GW (G0W0 from r2SCAN) gives orthorhombic GePt$_3$Si$_2$Zr$_3$ (space group Imm2, #44) a calculated energy gap of 1.75 eV. r²SCAN gives Mg2Ga3 (space group R-3m) a calculated energy gap of 0.00 eV. As measured, MgSe (zincblende, F-43m) has a band gap of 4.0 eV. HSE06 predicts that rhombohedral MgSe (space group R3m, #160) has a calculated energy gap of 3.63 eV. r²SCAN gives La2PbSnO6 (space group R-3) a calculated energy gap of 2.66 eV. HSE12s+SOC gives orthorhombic AlC$_2$W$_2$ (space group Immm, #71) a calculated energy gap of 0.00 eV. rVV10 predicts that monoclinic GePtV (space group P2$_1$/m, #11) (ε$_{biax}$ = +3% in the (100) plane) has a calculated energy gap of 0.00 eV. In experiments on RbS2Y (R-3m), the band gap is 4.04 eV (doped, band edge in photoluminescence excitation). mBJ gives hexagonal RbS$_2$Y (space group P6$_3$/mmc, #194) a calculated energy gap of 3.44 eV. r2SCAN+rVV10 predicts that rhombohedral In$_2$O$_6$SnZn (space group R3, #146) (+2.4% [0001] uniaxial strain, lateral dimensions fixed) has a calculated energy gap of 1.80 eV. HSE06 predicts that triclinic CoMnNiPt (space group P-1, #2) has a calculated energy gap of 0.00 eV. HISS gives cubic MoW$_4$Zr (space group F-43m, #216) a calculated energy gap of 0.00 eV. HSE06 gives tetragonal LiS$_2$Y (space group I4$_1$/amd, #141) (ε$_{biax}$ = +0.8% in the (001) plane) a calculated energy gap of 2.94 eV. In the lab, BBr2KO3Zn2 (R32) shows an optical gap of 5.93 eV (UV absorption). DSH gives rhombohedral BBr$_2$KO$_3$Zn$_2$ (space group R32, #155) a calculated energy gap of 7.55 eV. revTPSS gives Co2CuAl (space group Fm-3m) a calculated energy gap of 0.00 eV. In the lab, InP0.6As0.4 (alloy, F-43m) shows a band gap of 0.93 eV (film, 4 K, photoluminescence). SCAN+rVV10 predicts that monoclinic ordered InP$_{0.6}$As$_{0.4}$ (space group C2, #5) has a calculated energy gap of 0.57 eV. r²SCAN gives SrZrSi2O7 (space group Cmcm) a calculated energy gap of 5.26 eV. PBE0-1/3 predicts that InGa3Te2S2 (space group P3m1) (at 1.5 GPa) has a calculated energy gap of 1.85 eV.